GGA-PBEsol run on Hf3MoC2Si2 [P3m1] finished: mean atomic volume = 14.4 A^3/atom
r²SCAN run on rhombohedral S2Sc3 [R-3m], +2.4% strain along the [0001] axis, no transverse cell relaxation finished: ρ0λ along c = 18.70 10⁻¹⁶ Ω m², strain energy = 5.490 meV atom⁻¹, uniaxial stress (tension positive) = 3.630 GPa
LAK run on tetragonal InIr2Zr [P4/mmm] finished: heat of formation = -0.69 eV per atom
r²SCAN run on trigonal Mg2SSe3Zn2 [P3m1] finished: lowest zone-center optical phonon frequency (negative if imaginary) = 40.58 cm^-1
PET-OMat-S (machine-learned potential) run on rhombohedral F6HgPt [R-3] (remark: without LO-TO splitting) finished: ω_max(Γ) = 559 cm^-1
GGA-PBEsol run on orthorhombic gadolinium scandium oxide, uniaxially strained by +2% along [100] finished: mean atomic volume = 12.4 A^3/atom; vs experimental value: unstrained GdScO3 (Pnma): volume 12.47 Å³/atom (diffraction)
BLYP run on monoclinic sodium orthotantalate [C2/m] finished: heat of formation = -2.43 eV per atom
HSE run on cubic Ge5Pt4Si3 [P-43m] finished: density of states N(E) averaged over approximately EF ± 0.4 eV = 0.293 states/eV per atom, Γ-point frequency of the computational cell's topmost phonon branch = 318.7 cm^-1
GGA-PBEsol run on tetragonal AgAu2Na5 [P-4m2] finished: D_calc = 5.938 g/cc, mean distance to the closest neighbouring atom = 2.991 angstrom, lattice parameter a = 4.856 angstrom, lattice parameter c = 7.314 angstrom, avg. distance from Ag to its 12 NNs = 3.110 angstrom, avg. distance from Na to its 12 NNs = 3.182 angstrom
HSE run on rhombohedral Al2As4In3N [R3m] finished: mean atomic volume = 23.4 A^3/atom
PET-OMAD-S (machine-learned potential) run on orthorhombic AlAs3GaIn2Sb [Pmm2] (remark: without LO-TO splitting) finished: ω_max(Γ) = 325 cm^-1
vdW-DF3-opt1 run on Zr2GeC [R-3m] finished: density of states N(E) averaged over approximately EF ± 0.2 eV = 0.422 states/eV per atom, ⟨vF⟩ = 5.071 10⁵ m/s
LDA run on trigonal BeMg3SeTe3 [P3m1] (remark: doubtful: it includes the strain energy of another functional's geometry) finished: heat of formation = -0.75 eV per atom
GGA-PBEsol run on tetragonal Pd2VZn [P4/mmm] finished: density of states N(E) averaged over approximately EF ± 0.2 eV = 0.594 states/eV per atom, ⟨vF⟩ = 4.212 10⁵ m/s, Hill shear modulus = 86.64 GPa, modulus of elasticity (Hill average) = 225.8 GPa, elastic constant C11 = 347.9 GPa, elastic constant C12 = 81.05 GPa
PBEsol on HSE06 bands + spin-orbit coupling run on rhombohedral CSSc2 [R3m], (0001) in-plane biaxial strain of +1% (remark: doubtful) finished: isotropically averaged electron mobility μe at 300 K = 381.4 cm² V⁻¹ s⁻¹, average electron mobility in the strained plane at 300 K = 466.4 cm² V⁻¹ s⁻¹, isotropically averaged hole mobility (T = 300 K) = 104.5 cm² V⁻¹ s⁻¹, hole mobility at 300 K averaged over directions in the strained plane = 16.82 cm² V⁻¹ s⁻¹, hole mobility μ⊥ at 300 K (perpendicular to the strain plane) = 279.8 cm² V⁻¹ s⁻¹
r2SCAN+rVV10 run on orthorhombic strontium orthoplumbate [Pbam] finished: heat of formation = -2.34 eV per atom; vs experimental value: formation enthalpy -1565 kJ/mol, or -2.317 eV/atom (powder, 298.15 K, isoperibol solution calorimetry in 6M HCl)